Computed values

| Formula | Space group | Case | Method | Remark | Result | lab value |
|---|---|---|---|---|---|---|
| RbLuO2 | P63/mmc | - | MACE-MPA-0 (machine-learned potential) | without LO-TO splitting | highest zone-center phonon 532 cm⁻¹ | - |
| RbMg4Sb3 | R-3m, #166 | - | PET-MAD-S 1.6+D3(BJ) (machine-learned potential) | - | shear modulus (Hill average) 19.86 GPa; Young's modulus (Hill average) 48.85 GPa; elastic constant C11 63.05 GPa; elastic constant C12 24.96 GPa; elastic constant C13 12.69 GPa; elastic constant C33 49.36 GPa | - |
| ordered HgSe0.25Te0.75 | Amm2, #38 | on the lattice of Cd4SeTe3 | HSE06 | - | calculated band gap 0.00 eV | - |
| 2H-silicon carbide | - | - | r2SCAN+D4 | - | volume 10.3 Å³ per atom | volume 10.34 Å³/atom (diffraction) |